Computed values

r²SCAN gives cubic Li3Sb (under +3.6% shear between [001] and [110]) a theoretical minimum direct band gap of 2.844 eV. Experiment gives Li3Sb (Fm-3m) a smallest direct gap of 3.1 eV (film, optical). LDA gives ordered AlP0.75As0.25 (R3m, #160) (remark: without LO-TO splitting) an ω_max(Γ) of 460 cm^-1.